Computed values

| Compound | Space group | Case | Method | Remark | Result | experiment |
|---|---|---|---|---|---|---|
| wurtzite cuprous chloride | P6$_3$mc | +0.5% isotropic strain within the (0001) plane | GFN1-xTB (tight binding) | - | calculated E$_g$ (direct) 1.788 eV | unstrained CuCl (F-43m): band gap = 3.3 eV (approximate) |
| ordered Hf$_{0.75}$Zr$_{0.25}$O$_2$ | Cmmm | pressurized to 15 GPa | r2SCAN meta-GGA | - | calculated VBM–CBM gap 4.1 eV | - |
| SnGe2SeTe2 | P3m1 | -1.5% biaxial strain in the (0001) plane | HSE06@PBE | - | calculated E$_g$ (direct) 0.513 eV | - |
| SnGeSi$_4$ | P3m1 | uniaxial strain ε = -0.75% along [1$\bar{1}$00] | DFT (PBE) | without LO-TO splitting | highest Γ-point phonon frequency 456 cm^-1 | - |
| lithium nitride hydride | I4$_1$/a | - | WC | - | volume per atom 10 Å³ per atom | volume = 9.79 Å³/atom (293 K, diffraction) |
| ReO3-type tungstic oxide | - | +1.6% isotropic strain within the (111) plane | PET-OMAD-S (machine-learned potential) | - | volume per atom 14 Å³ per atom | unstrained WO3 (P21/c): volume = 13.24 Å³/atom (diffraction) |
| 10H-zinc(II) sulfide | P6$_3$mc | -3% isotropic strain within the (10$\bar{1}$0) plane | PET-OMat-S (machine-learned potential) | - | volume per atom 19 Å³ per atom | unstrained ZnS (10-layer polytype, P63mc): volume = 19.76 Å³/atom (diffraction) |
| Ni$_3$PtGe$_4$ | Pmc2$_1$ | [100] axis strained by +4.5%, remaining dimensions unchanged | DFT-LDA | doubtful | strain energy per atom 17.41 meV per atom | - |
| ordered Sn$_{0.5}$Ge$_{2.5}$N$_4$ | Pm | under +1.8% shear between [001] and [010] | PET-OMAD-S (machine-learned potential) | - | strain energy per atom 0.656 meV per atom; tangential stress 0.953 GPa | - |
| NiCoGe$_2$Si$_2$ | R$\bar{3}$m | - | DFT (PBEsol) | - | lattice parameter a 3.870 angstrom; unit-cell edge length c 19.11 angstrom; crystallographic density D$_x$ 6.409 g/cm^3; mean nearest-neighbour distance 2.345 angstrom; shortest Ge–neighbor distance in the first coordination shell 2.328 angstrom; maximum first-shell bond length around germanium 2.394 angstrom | - |
| PbAuNi$_2$ | Fm$\bar{3}$m | - | BLYP | - | volume per atom 17 Å³ per atom | - |
| PbSi$_4$C$_3$Ge$_2$ | P3m1 | - | DFT (PBEsol) | - | formation energy 0.1 eV atom⁻¹ | - |
| rutile niobium(IV) oxide | P4$_2$/mnm | pressurized to 4 GPa | r2SCAN meta-GGA | - | lattice parameter a 4.921 angstrom; unit-cell edge length c 2.872 angstrom; crystallographic density D$_x$ 5.963 g/cm^3; mean nearest-neighbour distance 1.992 angstrom; shortest Nb–neighbor distance in the first coordination shell 1.992 angstrom; maximum first-shell bond length around niobium 2.068 angstrom | NbO2 (rutile type, P42/mnm) at ambient pressure: density = 5.9 g/cm³; NbO2 (rutile, P42/mnm) at ambient pressure: a = 4.84 Å |
| AlKSTe | Pmm2 | - | r2SCAN+rVV10 | - | calculated E$_g$ (direct) 0.660 eV | - |
| Au2Cu2InSn | I4mm | - | DFT (PBEsol) | - | DOS within ~0.2 eV of E$_F$ 0.296 states/eV per atom | - |
| Ti$_3$SrBa$_2$O$_9$ | Amm2 | - | r2SCAN meta-GGA | doubtful: it includes the strain energy of another functional's geometry | formation energy -3.5 eV atom⁻¹ | - |